Computed values

Task: estimate the r2SCAN result for LaLuS2F2 (C2/m).
Answer: static permittivity 31.7

Q: What does PBEsol give for SrCaO2 (I41/amd)?
A: The static permittivity is 23.7.

Q: What does PBEsol give for PbZn3S2Se2 (Cmm2)?
A: The static permittivity is 14.3.

Task: estimate the PBEsol result for ordered BeZnS1.25Se0.75 (P3m1, trigonal).
Answer: static permittivity 8.5

Q: What does r²SCAN+D4 give for LiCa2AgBr6 (R3, rhombohedral) (cell parameters taken from LiCa2AgCl6)?
A: The static permittivity is 6.7.

Task: estimate the PBEsol result for Na2CdHfSe2Te2 (Fmm2, orthorhombic) (remark: doubtful).
Answer: static permittivity 8.9

Q: What does PBEsol give for In2GaAlSe4 (C2)?
A: The static permittivity is 26.3.

Task: estimate the r²SCAN+D3(BJ)-ATM result for Al4CO4 (Cmc2_1, orthorhombic) (ε_[010] = +1%, uniaxial).
Answer: static permittivity 5.9

Q: What does PBEsol give for Lu2O3 (Pnma, orthorhombic)?
A: The static permittivity is 24.5.
In the lab, Lu2O3 (Ia-3) shows a static permittivity of 12.9 (polycrystal, 298 K).

Task: estimate the r2SCAN result for scheelite-type BaMoO4 (biaxially strained by +0.75% in the (001) plane).
Answer: static permittivity 9.5
Experimentally, unstrained BaMoO4 (I41/a) has a static permittivity of 9.3 (ceramic, microwave frequency).

Q: What does r2SCAN give for Zn6S2TeSe3 (P1, triclinic) (+1.5% [001] uniaxial strain, lateral dimensions fixed)?
A: The static permittivity is 9.7.

Task: estimate the r2SCAN result for Na2LaTlI6 (R3, rhombohedral) (under an applied pressure of 2 GPa).
Answer: static permittivity 7.7

Q: What does PBEsol give for CaIn2O4 (P2_1/m, monoclinic)?
A: The static permittivity is 14.4.

Q: What does PBEsol give for KRbTl2O2 (Cm) (-2.4% biaxial strain in the (010) plane)?
A: The static permittivity is 10.3.

Task: estimate the r²SCAN+D3(BJ)-ATM result for Li2CdI4 (P-42m, tetragonal) (biaxially strained by +2.4% in the (001) plane).
Answer: static permittivity 5.6

Task: estimate the r2SCAN result for ordered CsCuS0.5Se0.5 (Amm2, orthorhombic).
Answer: static permittivity 7.1

Q: What does r2SCAN give for ZnSnS3 (R-3)?
A: The static permittivity is 11.4.

Q: What does PBEsol give for Pb2O3 (P21/c) (at 4 GPa) (remark: doubtful)?
A: The static permittivity is 30.5.
Experiment gives Pb2O3 (P21/c) at ambient pressure a static permittivity of 15 (powder, 300 K, dielectric measurement).

Task: estimate the r2SCAN result for KVOBr3Cl (P1, triclinic) (biaxially strained by +1.5% in the (001) plane) (remark: doubtful).
Answer: static permittivity 6.9

Q: What does r2SCAN give for ordered Ga1.5Al0.5O3 (R-3, rhombohedral)?
A: The static permittivity is 13.6.

Task: estimate the r2SCAN result for KNa2BiBr6 (R3).
Answer: static permittivity 7.5

Task: estimate the r2SCAN result for HgP2 (Pna2_1, orthorhombic).
Answer: static permittivity 15.5

Q: What does PBEsol give for ordered Ba0.5Ca0.5PdO3 (Amm2, orthorhombic) (remark: doubtful)?
A: The static permittivity is 19.5.

Q: What does PBEsol give for LiAlSe2 (P-3m1, trigonal)?
A: The static permittivity is 16.4.

Task: estimate the PBEsol result for ordered Ba0.5Sr0.25Ca0.25Se (P2/m, monoclinic).
Answer: static permittivity 13.2

Task: estimate the r²SCAN+D3(BJ)-ATM result for SrCa2As2 (P-3m1).
Answer: static permittivity 12.8

Task: estimate the PBEsol result for PbCdSSe (P3m1, trigonal).
Answer: static permittivity 20.8

Q: What does PBEsol give for La2Pd2O5 (P4_2/m, tetragonal) (under +1.5% shear between [001] and [110])?
A: The static permittivity is 18.7.

Q: What does r2SCAN give for BaZn2O3 (Immm, orthorhombic)?
A: The static permittivity is 24.3.

Q: What does r2SCAN give for KBO2 (I-42d, tetragonal)?
A: The static permittivity is 10.8.

Q: What does PBEsol give for ScTlS2 (R-3m, rhombohedral)?
A: The static permittivity is 28.9.

Q: What does PBEsol give for CaSb2HfO6 (R3, rhombohedral)?
A: The static permittivity is 10.7.